crystal, space group, system, method, remark, result, observed
RbAsP2O7, P-1, -, "HSE06, on the structure from r2SCAN", -, electronic permittivity in HSE06 2.44, -
PNS, P2_12_12_1, -, r2SCAN+D4, -, volume 16.6 Å³/atom, -
CuAu2TaTe4, P3_1, -, perturbation theory (r2SCAN), -, "electronic permittivity, as AMSET was given it 9.0", -
Y2MnTe7, Cmcm, -, r2SCAN+rVV10, -, volume 30.4 Å³/atom, -
Be2SnGeP4, P-4m2, -, DFT-r2SCAN, -, net moment 0.00 μB/atom, -
Gd3ZnO, Pm-3m, -, "r2SCAN, with independent particles", -, film's extinction coefficient k at 248 nm 1.65; film's refractive index n at 248 nm 1.77, -
BiRhTe, P2_13, (100) surface, r2SCAN+rVV10, -, surface energy 0.98 J/m2, -
Mg2AlTi9N12, P-3m1, -, DFT-r2SCAN, -, contrast of the reflectance between polarisations at 633 nm 0 points; redness a* less yellowness b* 33, -
PtSnS, Pca2_1, -, DD-r2SCANH with spin-orbit coupling, -, calculated band gap 1.00 eV, -
Cu4Se3, R-3m, -, optB86b-vdW, -, density 6.22 g/cm³; energy above competing phases 59 meV/atom; states at Fermi level 0.70 per eV per atom, -
BeCd2ZnAs8, P-1, (1-10) surface, r2SCAN+rVV10, -, surface energy 0.54 J/m2, -
PbRh2O4, Pmmn, -, DFT-r2SCAN, -, density 8.27 g/cm³; cohesive energy 4.55 eV/atom, -
BaZn2N2, I4_1/amd, -, DFT-r2SCAN, -, bulk modulus 68 GPa, -
ScHfTe3, Imm2, -, DFT-r2SCAN, -, energy of formation -1.10 eV/atom, -
TiRu7O16, Immm, -, DFT-r2SCAN, -, energy of formation -1.44 eV/atom, -
Ag2BiNi2(AsO4)3, I41/acd, (001) surface, r2SCAN+U, may be polar, surface energy 1.02 J/m2, -
ZrTiS6, Pm, -, r2SCAN+rVV10, -, lattice thermal conductivity along a at 300 K by the Boltzmann equation in r2SCAN 6.49 W/(m K); lattice thermal conductivity along b at 300 K by the Boltzmann equation in r2SCAN 11.20 W/(m K); lattice thermal conductivity along c at 300 K by the Boltzmann equation in r2SCAN 1.49 W/(m K); free path beyond which half of the heat is carried at 300 K by the Boltzmann equation in r2SCAN 27.5 nm; mean lattice thermal conductivity with one isotope of each element at 300 K by the Boltzmann equation in r2SCAN 6.43 W/(m K); share of the heat-carrying phonons' scattering that is by four-phonon collisions at 300 K by the Boltzmann equation in r2SCAN 17.2 %, -
Si2As11, P2/m, -, DFT-HSE06, -, calculated band gap 0.74 eV, -
WFeSn, F-43m, -, r2SCAN with spin-orbit coupling, -, inversion energy by r2SCAN (negative if inverted) 1.08 eV, -
Mg2PtGa, F-43m, -, "r2SCAN, from the optical spectrum", -, plasma energy of the free electrons 6.91 eV, -
MoON, P2_1/m, -, DFT-r2SCAN, -, density 5.55 g/cm³; cohesive energy 5.38 eV/atom; states at Fermi level 0.396 per eV per atom, -
dolomite-type MnSn(BO3)2, -, -, r2SCAN+U, -, largest atomic moment 4.33 μB; magnetisation 0.00 T; lead of parallel spins over the best other order -1 meV per magnetic atom, "saturation moment per atom = 0.502 μB (powder, in a saturating field, 1.8 K, saturation magnetization in fields up to 14 T)"
Na2BaO, P4/nmm, -, DFT-r2SCAN, -, resistivity at 300 K of a square wire 8 nm wide in r2SCAN 24.6 μΩ cm, -
Be2GeO4, Pnma, (110) surface, DFT-r2SCAN, -, surface energy 1.00 J/m2, -
K2CdSnTeSeS2, P1, -, r2SCANh, -, calculated band gap 2.62 eV, -
Ba2Ta5Nb9WO32, P1, -, DFT-r2SCAN, the magnetic order is undecided, largest atomic moment 0.55 μB; magnetisation 0.04 T, -
Ca3LaGe4, Imm2, -, DFT-r2SCAN, -, density 4.52 g/cm³; energy above competing phases 24 meV/atom; cohesive energy 4.01 eV/atom; states at Fermi level 0.51 per eV per atom, -
Hf3MoAl2, P-3m1, -, DFT-r2SCAN, -, volume 18.5 Å³/atom, -
Zr2TiN, Immm, -, r2SCAN with the coupling to phonons, -, "Sommerfeld coefficient γ in r2SCAN, with any correction for spin-orbit coupling 7.53 mJ/(mol K²)", -
HgCd7Te8, F-43m, -, r2SCAN+rVV10, -, lattice thermal conductivity along a at 300 K by the Boltzmann equation in r2SCAN 1.79 W/(m K); lattice thermal conductivity along b at 300 K by the Boltzmann equation in r2SCAN 1.79 W/(m K); lattice thermal conductivity along c at 300 K by the Boltzmann equation in r2SCAN 1.79 W/(m K); free path beyond which half of the heat is carried at 300 K by the Boltzmann equation in r2SCAN 38.1 nm; mean lattice thermal conductivity with one isotope of each element at 300 K by the Boltzmann equation in r2SCAN 1.80 W/(m K); share of the heat-carrying phonons' scattering that is by four-phonon collisions at 300 K by the Boltzmann equation in r2SCAN 33.0 %, -
Nb6Mo3PtIn2, P42/mmc, -, DFT-r2SCAN, -, net moment 0.00 μB/atom, -
NbNi2Zn, Fm-3m, -, revTPSS, -, density 8.98 g/cm³; states at Fermi level 0.99 per eV per atom, -